compound	symmetry	case	functional	remark	result	expt.
CdI2-type FeBr$_2$	P-3m1	-2% uniaxial strain along [11-20]	DFT-LDA	-	theoretical band gap 0.0 eV	-
CsSnI3	Pm-3m	on the lattice of CsGeI3	PBEsol+D3(BJ)	-	theoretical band gap 0.0 eV	-
MnNaAs	P4/nmm	+6.75% shear strain between [110] and [001]	r²SCANh	-	theoretical direct gap E$_g$,dir 1.909 eV; largest on-site spin moment 4.119 μ_B	unstrained MnNaAs (tetragonal Cu2Sb-type, P4/nmm): ordered moment = 4 μB (powder, for Mn, neutron diffraction)
ZrO$_2$	P4$_2$/nmc	-	DFT (PBE)	-	c$_{33}$ 253.6 GPa; c$_{44}$ 13.65 GPa; Poisson's ratio ν$_H$ in the Hill approximation 0.355; isotropic aggregate V$_P$ 6.333 km s⁻¹; polycrystalline shear wave velocity 3.005 km s⁻¹; Debye temperature from elastic constants 445.7 K	Poisson's ratio = 0.31 (298 K, partially stabilised with 3 mol% Y2O3); ZrO2 (phase not stated): longitudinal speed of sound = 7020 m/s, or 7.02 km/s (ceramic, sample density 5.70 g/cm3), transverse speed of sound = 3660 m/s (ceramic, sample density 5.70 g/cm3)
Si$_6$C$_5$Ge	Cm	+0.5% biaxial strain in the (001) plane	DFT (PBE)	-	mean density of states in a window of roughly ±0.4 eV centred on E$_F$ 0.099 states/eV per atom; strain energy 0.688 meV/atom; average in-plane normal stress (+ tensile, − compressive) 1.998 GPa	-
Mo3Fe3Sn2	R-3m	-	MACE-MPA-0 (machine-learned potential)	-	formation energy 0.2 eV per atom	-
Cd6Se5Te	Cm	-	MACE-MPA-0 (machine-learned potential)	without LO-TO splitting	highest phonon wavenumber at q = 0 (without LO–TO splitting) 181 cm⁻¹	-
ordered Mg$_{0.5}$Zn$_{0.5}$O	R-3m	-	DFT (PBEsol)	-	volumetric mass density 5.294 g/cm^3; mean nearest-neighbour distance 2.111 Å; a-axis length 3.007 Å; unit cell dimension c 14.62 Å; d$_{min}$(Zn–any atom) 2.141 Å	-